First-principles data

Formula	Symmetry	Case	Functional	Remark	Result	measured
BaMg2Ag4	I4/mmm	-	LDA	-	formation energy from the elements -0.2 eV atom⁻¹	-
Mg3ZnO2S2	C2	-	MACE-MPA-0 (machine-learned potential)	-	transverse acoustic velocity vT in polycrystalline form 2.966 km/s; θD^el 388.1 K	-
zinc metagermanate	Pmma	-	HLE17	-	calculated Eg (direct) 2.272 eV	-
InGaB2N4	I-42m	at 4.5 GPa	GGA-PBEsol	-	calculated Eg (direct) 2.035 eV	-
ordered AlP0.75As0.25	Amm2	biaxial ε∥ = -1.5%, (010) plane	r²SCAN	-	frequency of the lowest Γ-point optical mode (negative values denote imaginary frequencies) 91.68 cm⁻¹; lattice thermal conductivity at 300 K, averaged over x, y and z 60.57 W m⁻¹ K⁻¹; isotopically pure lattice thermal conductivity κ_pure at 300 K, averaged over x, y and z 60.57 W m⁻¹ K⁻¹	-
In3GaSe3S	R3m	-	rVV10	-	mean atomic volume 29 Å^3/atom	-
Rb2SeCl4I2	I4/m	-	TASK	-	hole effective mass (harmonic mean over directions) 1.785 m0	-
infinite-layer SrCuO2	-	+2.25% strain applied along the [100] axis	r²SCAN	-	frequency of the lowest Γ-point optical mode (negative values denote imaginary frequencies) 150.9 cm⁻¹	-
BaPdCdGa	R3m	+2% uniaxial strain along [0001], other dimensions held	r²SCAN	-	nearest-neighbor distance averaged over all atoms 2.891 Å; d_min(Cd–first shell) 2.827 Å; longest Cd bond length in the first coordination shell 2.835 Å	-
BaSn2F6	Immm	-	r2SCAN+rVV10	-	formation energy from the elements -2.9 eV atom⁻¹	-
Sr2CuS3	Immm	-	r2SCAN+SOC	-	density of states within about 0.2 eV of the Fermi energy 0.112 states/eV per atom	-
vanadium aluminium carbide MAX phase	-	+4.5% strain applied along the [1-100] axis	HSE	-	mean atomic volume 12 Å^3/atom	-
ZrAlC2	P4/mmm	-	LDA	-	mean atomic volume 11 Å^3/atom	-
ZnHOF	R3m	initial symmetry: Cm (No. 8)	r²SCAN	doubtful: two programs disagree under PBEsol	Δn (ne − no) -0.066	-
Fr5HCl4	I4/m	-	GGA-PBEsol	-	incompressibility 13 GPa	-
SrTiIrGa	F-43m	-	GGA-PBEsol	doubtful	average ε∞ 34.53; mean long-wavelength refractive index 5.876	-
MgZnSe2	R-3m	-	r²SCAN	-	calculated Eg (direct) 1.206 eV	-
VNb3	Fm-3m	same cell size and shape as TiNb3	GGA-PBEsol	-	room-temperature resistivity 28 micro-ohm cm	-
Ba2NF	R-3m	at 8 GPa	GGA-PBEsol	-	mean atomic volume 20 Å^3/atom	-
PbOsF6	R-3	-	r²SCAN	doubtful: the run may have ended in a false, metastable or unconverged electronic or spin state	density of states within about 0.2 eV of the Fermi energy 0.629 states/eV per atom; spin polarization P close to the Fermi level -100 %	-
MgSc2Ru	P4/mmm	same cell size and shape as MgSc2Zr	vdW-DF3-opt2	-	density of states within about 0.2 eV of the Fermi energy 0.561 states/eV per atom; Fermi-surface average of vF 4.367 10⁵ m/s	-
barium metastannate	R-3	-	SCAN+rVV10	-	mean atomic volume 16 Å^3/atom	BaSnO3 (Pm-3m): volume 13.87 Å³/atom (diffraction)
AsOBr	P4/nmm	-	SevenNet-0+D3(BJ) (machine-learned potential)	-	incompressibility 42 GPa	-
Li2V2Se5S	P1	-	HSE	-	average distance between each S atom and its closest neighbour 2.032 Å	-